Calculated properties

Q: What does HSE06 give for a neutral Mo-on-Cu antisite in MoCuAl2 (P4/mmm) (32-atom cell)?
A: The density of states within about 0.4 eV of the Fermi energy is 0.286 states/eV per atom, the spin polarization around the Fermi energy is 24.53 % and the largest local magnetic moment (spin contribution) is 0.751 Bohr magnetons.

Task: estimate the PET-MAD-S 1.6 (machine-learned potential) result for a (001)-oriented surface of FeB-type zirconium monogermanide (thickness t = 5.4 Å).
Answer: specific surface energy 1.45 J/m^2

Task: estimate the r²SCAN result for P_C (site 3 of 3) in Si6C5Ge (C222) (substitution level 1/20).
Answer: length of lattice vector a 4.579 angstrom, b lattice parameter 13.80 angstrom, unit cell dimension c 4.579 angstrom, average bond length at the dopant site (4 nearest neighbors) 2.213 angstrom and volume change per atom 2.226 %

Q: What does r²SCAN give for a (11-20)-oriented surface of LaRhGa (P63/mmc) (thickness t = 4.4 Å)?
A: The specific surface energy is 1.05 J/m^2.

Q: What does HSE06 give for LiLaC2N4 (P21/m)?
A: The theoretical largest energy gap near the Fermi level is 4.306 eV and the theoretical highest occupied to lowest unoccupied eigenvalue gap is 4.306 eV.

Q: What does GW (G0W0 from r2SCAN) give for LiSrAs (Pnma)?
A: The theoretical lowest direct band-gap energy E_dir is 1.885 eV.

Q: What does vdW-DF-C09 give for Sn_As (6-fold site) in BaAs2O6 (C2/c) (substitution level 1/8) (remark: doubtful: it includes the strain energy of another functional's geometry)?
A: The substitutional energy is 0.32 eV.

Q: What does SCAN+rVV10 give for a neutral As vacancy (next to 1 As, 2 Au and 1 Ni) in NiAu3As8 (R-3) (24-atom cell, from the pure elements) (remark: doubtful: it includes the strain energy of another functional's geometry)?
A: The ΔEf is 1.67 eV.

Q: What does r2SCAN+rVV10 give for a (001)-oriented surface of YScSb2 (Pmmn) (thickness t = 8.4 Å)?
A: The work function φ is 3.99 eV.

Task: estimate the LDA result for a neutral As interstitial in In3GaAs4 (P-4m2) (32-atom cell) (remark: doubtful: the moment doesn't fit the electron count, so bands are partly filled on this k-mesh).
Answer: theoretical highest occupied to lowest unoccupied eigenvalue gap 0.000 eV

Q: What does EAM (force field) give for Ti6W3Co2Ni (Cmmm)?
A: The transverse sound velocity vt of the polycrystalline aggregate is 2.663 km/s and the Debye temperature from elastic constants is 355.5 K.

Q: What does HSE06 give for V_In⁰ (site 1 of 5) in In5GaAs3Sb3 (P3m1) (36-atom supercell)?
A: The theoretical highest occupied to lowest unoccupied eigenvalue gap is 0.000 eV.

Q: What does r2SCAN+D3(BJ)-ATM give for S substituting for O (site 3 of 4) in K6CuSi2O8 (P-1) (12.5% S) (remark: doubtful)?
A: The theoretical largest energy gap near the Fermi level is 1.319 eV.

Task: estimate the BEEF-vdW result for Mo substituting for Cr in CaCrNiAs2 (I-4m2) (1 in 5) (remark: doubtful: it includes the strain energy of another functional's geometry).
Answer: substitutional energy 0.29 eV

Q: What does HISS+SOC give for a (100)-oriented surface of MgHgTe2 (Pmn21) (thickness t = 9.2 Å)?
A: The theoretical lowest direct band-gap energy E_dir is 2.256 eV.

Task: estimate the MS-B86bl result for the (100) surface of Zr3Ga3Al (C2/m) (9.7 Å film).
Answer: density of states within about 0.2 eV of the Fermi energy 0.442 states/eV per atom

Q: What does r²SCAN give for lithium manganate(V) (Li3MnO4) (Pmn21)?
A: The theoretical largest energy gap near the Fermi level is 1.875 eV and the theoretical highest occupied to lowest unoccupied eigenvalue gap is 1.875 eV.

Q: What does r²SCAN give for the (11-20) surface of SrGa5 (P6/mmm) (6.8 Å film)?
A: The mean nearest-neighbour (NN) spacing is 2.761 angstrom, the slab thickness between the outermost nuclei is 4.509 angstrom and the shortest interatomic distance is 2.563 angstrom.

Task: estimate the r2SCAN50 result for P substituting for O in Ba3NiN2O (P4/mmm) (1 in 4).
Answer: theoretical largest energy gap near the Fermi level 2.336 eV, theoretical highest occupied to lowest unoccupied eigenvalue gap 0.000 eV, total magnetic moment per cell 7 Bohr magnetons and largest local magnetic moment (spin contribution) 1.476 Bohr magnetons

Q: What does PBEsol give for Co_Ir (site 1 of 3) in La2TiIr4Ge3 (C222) (substitution level 1/12)?
A: The density of states within about 0.4 eV of the Fermi energy is 0.685 states/eV per atom.

Q: What does r²SCAN give for Zr_Hf in HfTiGe (P4/nmm) (substitution level 1/8)?
A: The length of lattice vector a is 3.801 angstrom, the unit cell dimension c is 7.356 angstrom, the average bond length at the dopant site (5 nearest neighbors) is 2.791 angstrom and the volume change per atom is 0.341 %.

Q: What does r²SCAN give for a (001)-oriented surface of LaBi2Sb2 (Cmcm) (thickness t = 4.7 Å)?
A: The density of states within about 0.2 eV of the Fermi energy is 0.361 states/eV per atom.

Task: estimate the r2SCAN+D3(BJ) result for CuSn3O4 (I4mm).
Answer: density of states within about 0.4 eV of the Fermi energy 0.213 states/eV per atom, spin polarization around the Fermi energy -17.15 % and largest local magnetic moment (spin contribution) 0.595 Bohr magnetons

Task: estimate the BEEF-vdW result for Zr3TiV6Ir2 (R3m).
Answer: density of states within about 0.4 eV of the Fermi energy 0.920 states/eV per atom and energy of mixing ΔE_mix (reference states: Zr2V3Ir and Ti2V3Ir, both in space group R-3m) 5.457 meV per atom

Q: What does r2SCAN0 give for CsSn2Br5 (Fmmm)?
A: The theoretical largest energy gap near the Fermi level is 4.098 eV and the theoretical highest occupied to lowest unoccupied eigenvalue gap is 4.098 eV.
In experiments on CsSn2Br5 (I4/mcm), the optical gap is 3.3 eV (powder, diffuse reflectance).

Task: estimate the r²SCAN result for a (110)-oriented surface of elpasolite cesium sodium iron chloride (thickness t = 14.5 Å).
Answer: electron affinity 5.48 eV

Task: estimate the LDA result for Br_C (4-fold site) in Al6C3N2 (R-3m) (substitution level 1/9) (remark: doubtful: it includes the strain energy of another functional's geometry).
Answer: substitutional energy 2.25 eV

Task: estimate the PBEsol result for VCr2 (I4/mmm).
Answer: theoretical VBM–CBM gap 0.00 eV

Task: estimate the BEEF-vdW result for Mn2RhAuSb2 (P-4m2) (remark: doubtful: the cell and its end members may not have kept one structure).
Answer: energy of mixing ΔE_mix (reference states: MnRhSb and MnAuSb, both in space group F-43m) -45.92 meV per atom

Q: What does RS-DDH give for K2SCl6 (Fm-3m)?
A: The theoretical largest energy gap near the Fermi level is 3.768 eV and the theoretical highest occupied to lowest unoccupied eigenvalue gap is 3.768 eV.

Task: estimate the r²SCAN result for a (001)-oriented surface of NiCu (I41/amd) (thickness t = 12.2 Å) (remark: doubtful).
Answer: specific surface energy 2.10 J/m^2

Task: estimate the r²SCAN result for the (001) surface of Sc3PdGe3 (C2/m) (12.3 Å film).
Answer: specific surface energy 1.37 J/m^2